Calculated properties

Formula & Space group & Case & Method & Result & experimental value \\
\hline
NiTi & R-3m & - & GGA-PBEsol & calculated VBM–CBM gap 0.0 eV & NiTi (phase not stated): band gap 0 eV (metallic, no gap) \\
Au & Im$\bar{3}$m & - & GGA-PBEsol & V/N 17 Å³ per atom & Au (Fm-3m): volume 16.96 Å³/atom (diffraction) \\
cubic Cs3AlF6 & Fm-3m & -1% uniaxial strain along [111] & GGA-PBE & total energy per atom referenced to zero strain 0.026 meV per atom; uniaxial stress σ (positive in tension) -0.148 GPa & - \\
SnWS$_{4}$ & Cmmm & on the lattice of VSnS4 & GGA-PBEsol & DOS near E$_{F}$ (about ±0.2 eV) 0.586 states/eV per atom & - \\
GaP & R$\bar{3}$m & - & GFN1-xTB (tight binding) & bulk elastic modulus 60 GPa & GaP (zincblende, F-43m): bulk modulus 88.7 GPa \\
AgYOSe & R3m & at 8 GPa & PET-OMAD-S (machine-learned potential) & V/N 16 Å³ per atom & - \\
BiMgK & P4/nmm & - & r²SCAN & formation enthalpy -0.6 eV per atom & - \\
In$_{2}$Ba$_{3}$O$_{6}$ & I4/mmm & -2.4% biaxial strain in the (100) plane & PBEsol0 & calculated VBM–CBM gap 3.0 eV & unstrained In2Ba3O6 (tetragonal, I4/mmm): band gap 2.8 eV (powder) \\
Fe$_{3}$RuSi$_{4}$ & R3 & - & GGA-PBEsol & bulk elastic modulus 235 GPa & - \\
In2SbAs & P-4m2 & +1% biaxial strain in the (001) plane & GGA-PBEsol & V/N 31 Å³ per atom & - \\
Sc2SeTe2 & P-6m2 & +1% biaxial strain in the (0001) plane & GGA-PBE & calculated VBM–CBM gap 0.0 eV & - \\
Ni$_{2}$Co & P$\bar{3}$m1 & - & PET-OMat-S (machine-learned potential) & V/N 11 Å³ per atom & - \\